| Compound | Space group | Case | Functional | Result |
|---|---|---|---|---|
| BeMgSi$_2$P$_4$ | I$\bar{4}$ | - | HSE | net magnetic moment 0.00 μB per atom |
| Au$_2$Ir$_2$Cr$_3$ | I4/mmm | - | r²SCAN | bulk modulus 174 GPa |
| GaSnF7 | P21 | (100) surface | band alignment in G0W0 (on r2SCAN's bands) | ionisation energy by G0W0 14.26 eV; electron affinity by G0W0 6.71 eV |
| KBC$_7$ | P$\bar{6}$m2 | - | r2SCAN+rVV10 | bulk modulus 109 GPa |
| MoTiC$_2$ | P$\bar{6}$m2 | - | r²SCAN | net magnetic moment 0.00 μB per atom |
| chalcopyrite SnMgAs$_2$ | - | - | r2SCAN+rVV10 | calculated band gap 1.01 eV |
| TiSeS | P21/m | - | r2SCAN+rVV10 | density 4.22 g/cm³; energy above competing phases 1 meV/atom; cohesive energy 4.97 eV/atom; states at Fermi level 0.08 per eV per atom |
| Nb$_2$TiSe$_6$ | P$\bar{3}$m1 | - | r2SCAN+rVV10 | shear modulus 27 GPa; Young's modulus 66 GPa |
| Mo$_2$Fr$_2$O$_7$ | P$\bar{1}$ | - | G0W0 from r2SCAN (with r2SCAN's spin-orbit coupling added) | calculated least direct gap by G0W0 with spin-orbit coupling 7.06 eV; calculated excess of the least direct gap over the band gap by G0W0 with spin-orbit coupling 0.01 eV |
| CaLaAlSi | Amm2 | - | GGA-PBEsol | formation energy -0.51 eV per atom |
| AuK$_3$O$_2$ | P4$_1$2$_1$2 | - | the study of doping limits (r2SCAN, against HSE06's band edges) | p-type doping limit above the valence-band top 0.72 eV; n-type doping limit below the conduction-band bottom 1.19 eV |
| Ga$_{16}$PtNi$_7$S$_{32}$ | C2/m | - | r2SCAN+rVV10 | net magnetic moment 0.00 μB per atom |
| Ag$_2$Rb$_4$H$_3$I$_4$F$_5$ (110) | P1 | - | r2SCAN+rVV10 | surface energy 0.25 J/m² |
| GeSb$_4$Te$_4$ | P$\bar{3}$m1 | neutral Te monovacancy (VTe), Te-rich | r2SCAN+rVV10 | formation energy 1.54 eV |
| Re$_2$Mo$_3$W$_3$Zr$_4$ (11$\bar{2}$1) | P$\bar{6}$m2 | - | r²SCAN | surface energy 3.03 J/m² |
| IrRh$_3$ | P6$_3$/mmc | - | r²SCAN | formation energy 0.04 eV per atom |
| AuNb$_2$C | R$\bar{3}$m | - | r²SCAN | net magnetic moment 0.00 μB per atom |
| CaZnC$_2$O$_6$ | P$\bar{4}$ | - | PBE0 | calculated band gap 7.03 eV |
| Ni$_2$MgP$_2$ | I4/mmm | - | r²SCAN | net magnetic moment 0.00 μB per atom |
| Ti$_2$Sb$_2$O | P4/mmm | - | r²SCAN | net magnetic moment 0.00 μB per atom |
| Ir$_2$LuGe$_2$ | P4/nmm | - | r²SCAN | density 13.43 g/cm³; energy above competing phases 82 meV/atom; cohesive energy 6.00 eV/atom; states at Fermi level 0.43 per eV per atom |
| Ga$_2$Sr$_7$Te$_8$ | R$\bar{3}$m | - | r²SCAN | volume 36.5 Å³ per atom |
| PdNb$_2$S$_4$ | R$\bar{3}$m | - | r2SCAN+rVV10 | density 5.68 g/cm³; energy above competing phases 61 meV/atom; cohesive energy 5.38 eV/atom; states at Fermi level 0.47 per eV per atom |
| Ir$_4$BiPb$_3$O$_{14}$ | Pmma | - | r²SCAN | shear modulus 98 GPa; Young's modulus 249 GPa |
| Al$_2$Pt$_2$Co | I4/mmm | - | GGA-PBEsol | bulk modulus 210 GPa |
| KGeTaO$_5$ | P2$_1$/c | - | r²SCAN | calculated band gap 4.46 eV |
| tantalum monosulfide | P$\bar{6}$m2 | - | r²SCAN | volume 15.3 Å³ per atom |
| CdCa$_3$Se$_4$ | Pm$\bar{3}$m | - | r2SCAN+rVV10 | bulk modulus 57 GPa |
| Be7AlAsTe7 | Pmm2 | - | a search for surface states (r2SCAN+rVV10) | calculated part of the gap that surface states fill 0.20 eV; calculated reach of filled surface states into the gap 0.00 eV; calculated reach of empty surface states into the gap 0.20 eV |
| Al$_3$YC$_3$ (011) | Pnma | - | r2SCAN+rVV10 | surface energy 1.88 J/m² |
| W$_4$V$_2$O$_{17}$ | C2/m | pH: 7 | a Pourbaix diagram (r2SCAN, with tabulated energies of ions and oxides) | driving force to decompose in water at pH 7 and 1.23 V 0.15 eV per atom; share of its atoms other than O and H that dissolve or leave as gas at pH 7 and 1.23 V 100 %; volume of the solids with oxygen that it turns into at pH 7 and 1.23 V, over its own 0.0 |
| normal spinel magnesium aluminate | - | - | HSE | calculated least direct gap 7.22 eV |